When the (10-11) surface of CaZn₂P₂ (calcium zinc phosphide) (space group P-3m1, #164) (12.3 Å film) is calculated with HSE06@PBE, the computed electronic band gap is 1.8 eV.

We ran DFT (LDA) on the B2 FeSi(110) surface (5.8 Å film) and found that its computed electronic band gap is 0.0 eV. When bulk FeSi (P213) is measured, the band gap is 0.06 eV (electrical transport).

We ran hybrid DFT (HSE06) on ordered Ba₀.₅Sr₀.₅WO₄ (space group I-4m2, #119) and found that its computed electronic band gap is 6.2 eV.

We ran hybrid DFT (HSE06) on the Sc-Zr-Ga compound ScZrGa₄ (space group Imm2, #44) and found that its computed electronic band gap is 0.0 eV.